r2SCAN gives CuPd2CaSrGe3 (space group P1, no. 1) (uniaxial strain ∥ [001]: +1%) a density of electronic states g(E) within roughly 0.4 eV on either side of the Fermi level of 0.519 states/eV per atom, a strain-induced change in total energy of 0.323 meV atom⁻¹ and a σ (uniaxial, tension positive) of 0.551 GPa. HSE12s gives Ru2BaAsP (space group I4mm, no. 107) a calculated band-gap energy of 0.00 eV. MACE-MPA-0 (machine-learned potential) predicts that TlNiF3 (space group Pm-3m) (on the lattice of TlPdF3) has a longitudinal wave velocity of the polycrystalline aggregate of 3.003 km/s, a polycrystalline transverse sound velocity of 1.751 km/s and an elastic Debye temperature θD of 227.5 K. PET-OMat-S (machine-learned potential) predicts that Co3Nb (space group I4/mmm, no. 139) has a polycrystalline shear modulus in the Voigt-Reuss-Hill approximation of 96.93 GPa, a Hill Young's modulus EH of 249.2 GPa, an elastic modulus C11 of 283.3 GPa, an elastic modulus C12 of 157.2 GPa, an elastic modulus C13 of 149.1 GPa and an elastic modulus C33 of 265.6 GPa. PBEsol+DMFT gives Ni4Co3Fe (space group Immm, no. 71) (-0.8% (100) biaxial strain) a highest long-lived on-site d-electron moment in the paramagnetic (PM) phase of 2.203 Bohr magnetons and a largest instantaneous d-electron local moment of 2.576 Bohr magnetons. RPA@r²SCAN gives NiCaSi2 (space group R-3m, no. 166) a ΔE relative to Cmcm of 33.02 meV atom⁻¹. r2SCAN gives MnO (space group P63mc) a V/N of 13.6 Å^3/atom. As measured, MnO (Fm-3m) has a volume of 10.97 Å³/atom (diffraction). PBEsol+SOC gives Li2CoMn (space group P4/mmm, no. 123) a net magnetization of 0.98 μB/atom. rev-vdW-DF2 gives CO2 (space group Fm-3m) (at 4 GPa) a density of electronic states g(E) within roughly 0.2 eV on either side of the Fermi level of 0.680 states/eV per atom, a mean Fermi velocity ⟨vF⟩ of 3.938 10⁵ m/s and an enthalpy with the P42/mnm phase taken as zero of 3348 meV atom⁻¹. PET-MAD-S 1.6+D3(BJ) (machine-learned potential) gives Sc2CdS4 (space group R-3m, no. 166) (remark: without LO-TO splitting) a highest-frequency Γ mode without LO–TO splitting of 375 cm-1. PBEsol predicts that AlHgY2 (space group P4/mmm, no. 123) (using the Y2ZnAl cell parameters) has a density of electronic states g(E) within roughly 0.2 eV on either side of the Fermi level of 0.605 states/eV per atom, a mean Fermi velocity ⟨vF⟩ of 3.237 10⁵ m/s, a polycrystalline shear modulus in the Voigt-Reuss-Hill approximation of 38.29 GPa, a Hill Young's modulus EH of 100.8 GPa, an elastic modulus C11 of 115.6 GPa and an elastic modulus C12 of 72.02 GPa. PBEsol gives Ti2HfBa3O9 (space group Amm2, no. 38) (-0.75% (010) biaxial strain) a V/N of 13.2 Å^3/atom. AM05 predicts that HfAg3KTe4 (space group P-43m, no. 215) has a hole effective mass (harmonic mean over directions) of 0.532 m_0, an elastic modulus C11 of 38.26 GPa, an elastic modulus C12 of 22.22 GPa and an elastic modulus C44 of -2.76 GPa. r²SCAN50 gives ruthenocene (C10H10Ru) (sheared by +1.5% between the [100] and [001] axes) a calculated lowest direct band-gap energy E_dir of 8.440 eV. HSE06 predicts that Ta2SrPb3O9 (space group P-3m1, no. 164) has a calculated band-gap energy of 3.81 eV. PET-OMat-S (machine-learned potential) predicts that GaFeMnV (space group F-43m, no. 216) (uniaxial strain ∥ [111]: +3.6%) has a strain-induced change in total energy of 12.63 meV atom⁻¹ and a σ (uniaxial, tension positive) of 9.039 GPa. r2SCAN gives LaCuGe (space group P-6m2) (+1.5% biaxial strain in the (0001) plane) a lowest Γ-point phonon frequency excluding acoustic modes (imaginary reported as negative) of 104.8 cm-1. r2SCAN predicts that CuPdHf (space group I4mm, no. 107) has a density of electronic states g(E) within roughly 0.2 eV on either side of the Fermi level of 0.360 states/eV per atom and a mean Fermi velocity ⟨vF⟩ of 5.349 10⁵ m/s. PET-MAD-S 1.6 (machine-learned potential) gives BaRh2Sn (space group P63/mmc) (-1% biaxial strain in the (10-10) plane) a strain-induced change in total energy of 1.178 meV atom⁻¹ and a half-trace of the in-plane stress tensor (compression negative) of -0.805 GPa. PBEsol predicts that Mg2OS (space group Pmmn) has an E_f of -2.08 eV per atom. PET-MAD-S 1.6 (machine-learned potential) gives AgLaMgSi2 (space group I-4m2, no. 119) a V/N of 20.5 Å^3/atom. rMS-RPBEl predicts that Al3B4P5As2 (space group Imm2) has a V/N of 16.0 Å^3/atom. MACE-MPA-0 (machine-learned potential) predicts that Mo3Ta2C2N3 (space group P3m1, no. 156) has an E_f of -0.42 eV per atom. mTASK gives O1-NiO2 (space group P-3m1) (+3% uniaxial strain along [0001]) a calculated band-gap energy of 1.83 eV.